Task: estimate the DFT (PBEsol) result for hexagonal molybdenum phosphide (P-6m2) (ε_biax = +4.5% in the (10-10) plane).
Answer: density of states within about 0.2 eV of the Fermi level 0.421 states/eV per atom, mean Fermi velocity 5.896 10⁵ m/s, Drude plasma energy (mean over directions) 5.314 eV, resistivity times mean free path, ρλ (mean over directions) 11.29 10⁻¹⁶ Ω m², energy relative to the unstrained cell 78.78 meV/atom and mean in-plane stress, positive in tension 18.69 GPa

Q: What does mBJ give for ZrSiC2 (R3m)?
A: The hole mass (harmonic mean over directions) is 0.737 m_e.

Task: estimate the DFT (r2SCAN) result for hexagonal lanthanum monohydride (P6_3/mmc).
Answer: volume 18.2 Å³ per atom

Q: What does rSCAN give for cubic GePdTi (F-43m)?
A: The elastic constant C44 is 79.58 GPa, the Poisson's ratio (Hill average) is 0.334, the longitudinal speed of sound in a polycrystal is 5.534 km/s, the transverse speed of sound in a polycrystal is 2.762 km/s and the elastic Debye temperature is 357.3 K.

Task: estimate the DFT (PBEsol) result for 6H-silicon carbide (+1.6% [0001] uniaxial strain).
Answer: mean transverse strain -0.140 %

Task: estimate the DFT (PBE) result for B2 CuPd (Pm-3m).
Answer: mean Fermi velocity 3.588 10⁵ m/s, Drude plasma energy (mean over directions) 5.693 eV and resistivity times mean free path, ρλ (mean over directions) 9.751 10⁻¹⁶ Ω m²

Q: What does PET-OMAD-S (machine-learned potential) give for rutile hafnium oxide (P4_2/mnm)?
A: The elastic constant C11 is 184.0 GPa, the elastic constant C12 is 264.1 GPa, the elastic constant C13 is 147.6 GPa, the elastic constant C33 is 462.8 GPa, the elastic constant C44 is 99.80 GPa and the highest zone-centre vibration of the computed cell is 772.3 cm⁻¹.

Q: What does PBEsol on HSE06 bands with spin–orbit coupling give for rhombohedral GaInN2 (R-3m) (ε_biax = -3% in the (0001) plane) (remark: doubtful)?
A: The hole mobility at 300 K (normal to the strained plane) is 33.30 cm²/(V s).

Q: What does DFT (PBEsol) give for chalcopyrite lithium gallium telluride?
A: The elastic Debye temperature is 175.6 K.

Q: What does HSE06@PBE give for Zr2N2S (P-3m1) (+1.5% biaxial strain in the (0001) plane)?
A: The theoretical band gap is 1.67 eV.
When Zr2N2S (P63/mmc) is measured, the optical gap is 2.9 eV (film, nanostructure, 99 nm, ellipsometry).

Task: estimate the DFT (PBEsol) result for tetragonal AlInN2 (I-42d).
Answer: shear modulus (Hill average) 82.59 GPa, Young's modulus (Hill average) 212.7 GPa, elastic constant C11 233.4 GPa, elastic constant C12 135.1 GPa and elastic constant C13 136.4 GPa

Task: estimate the SevenNet-l3i5 (machine-learned potential) result for tetragonal N4Nb2TiZr (P4mm).
Answer: formation energy -1.31 eV per atom

Task: estimate the MACE-MPA-0 (machine-learned potential) result for tetragonal B2GaN2P (I-4m2).
Answer: elastic constant C44 122.4 GPa, Poisson's ratio (Hill average) 0.271, Vickers hardness (empirical estimate) 13.71 GPa, longitudinal speed of sound in a polycrystal 8.164 km/s, transverse speed of sound in a polycrystal 4.573 km/s and elastic Debye temperature 713.4 K

Task: estimate the rev-vdW-DF2 result for CdPbS2 (P-4m2).
Answer: hole mass (harmonic mean over directions) 0.811 m_e

Q: What does DFT (PBE) give for rock-salt LiCl (Fm-3m)?
A: The shear modulus (Hill average) is 20.54 GPa, the Young's modulus (Hill average) is 50.76 GPa, the elastic constant C11 is 52.43 GPa, the elastic constant C12 is 21.76 GPa and the elastic constant C44 is 24.98 GPa.
Experiment gives it a shear modulus of 19.3 GPa, a Young's modulus of 47.97 GPa (NaCl structure, polycrystal, 298 K, Voigt-Reuss-Hill average of single-crystal constants, from single-crystal elastic constants), a C11 of 49.4 GPa (single crystal, 300 K), a C12 of 23.1 GPa (single crystal, 300 K) and a C44 of 24.9 GPa (rock salt, single crystal).

Task: estimate the DFT (PBEsol) result for frankdicksonite (barium fluoride) (ε_biax = -3% in the (111) plane).
Answer: energy relative to the unstrained cell 12.19 meV/atom and mean in-plane stress, positive in tension -3.265 GPa

Task: estimate the DFT (PBEsol) result for wurtzite indium nitride (pressurized to 5 GPa).
Answer: volume 14.9 Å³ per atom
Experiment gives InN (P63mc) at ambient pressure a volume of 15.39 Å³/atom (diffraction).

Task: estimate the PET-OMAD-S (machine-learned potential) result for HfTiCN (P3m1).
Answer: elastic constant C44 4.67 GPa and Poisson's ratio (Hill average) 0.377
In experiments on HfTiCN (alloy, Fm-3m), the Poisson's ratio is 0.21 (sound velocity).

Task: estimate the HSE06@PBE result for hexagonal diamond silicon ([1-100]–[11-20] shear strain: +2.25%).
Answer: theoretical smallest direct gap 1.558 eV
Experimentally, unstrained Si (crystalline silicon, Fd-3m) has a smallest direct gap of 3.35 eV (E0' transition).

Q: What does PBE+D3(BJ) give for cubic cadmium oxide (Fm-3m) (ε_biax = +1.5% in the (111) plane) (remark: doubtful)?
A: The density of states within about 0.2 eV of the Fermi level is 0.046 states/eV per atom.

Q: What does DFT (PBE) give for Ta2B (P-3m1)?
A: The formation energy is -0.38 eV per atom.

Q: What does DFT (PBE) give for hexagonal MoN2Ti (P-6m2)?
A: The density of states within about 0.2 eV of the Fermi level is 0.340 states/eV per atom and the mean Fermi velocity is 2.030 10⁵ m/s.

Task: estimate the PET-OMAD-S (machine-learned potential) result for trigonal Pb2SSnTe2 (P-3m1).
Answer: lowest optical phonon at the zone centre (negative if imaginary) 41.06 cm⁻¹

Task: estimate the Stillinger-Weber (force field) result for tetragonal SSeZn2 (P-4m2) (ε_biax = +3% in the (001) plane).
Answer: volume 22.1 Å³ per atom

Task: estimate the MACE-MPA-0 (machine-learned potential) result for trigonal CNNbTa (P3m1).
Answer: volume 11.2 Å³ per atom

Task: estimate the PET-OMat-S (machine-learned potential) result for layered LiRhO2 (R-3m) (-0.8% uniaxial strain along [11-20]) (remark: without LO-TO splitting).
Answer: highest zone-center phonon 495 cm⁻¹

Task: estimate the DFT (PBEsol) result for tetragonal CuKTe (P4/nmm).
Answer: hole mass (harmonic mean over directions) 0.315 m_e

Q: What does DFT (PBEsol) give for hexagonal osmium (P6_3/mmc) ([0001]–[1-100] shear strain: +1.5%)?
A: The density of states within about 0.2 eV of the Fermi level is 0.589 states/eV per atom, the mean Fermi velocity is 7.997 10⁵ m/s, the Drude plasma energy (mean over directions) is 8.586 eV, the resistivity times mean free path, ρλ (mean over directions) is 5.478 10⁻¹⁶ Ω m², the energy relative to the unstrained cell is 2.659 meV/atom and the shear stress is 4.091 GPa.

Task: estimate the PET-MAD-S 1.6 (machine-learned potential) result for Al2GaP2As (I-4m2).
Answer: volume 21.2 Å³ per atom

Q: What does DFT (PBEsol) give for cubic HfZr3 (Pm-3m) (remark: doubtful)?
A: The phonon-limited resistivity at 300 K is 32.0 μΩ cm.

Task: estimate the DFT (LDA) result for ε-dititanium nitride (+3.6% biaxial (001) strain at constant perpendicular cell length).
Answer: theoretical band gap 0.00 eV

Q: What does AM05 give for δ-titanium hydride (ε_biax = +2% in the (001) plane) (remark: doubtful)?
A: The mean Fermi velocity is 2.189 10⁵ m/s.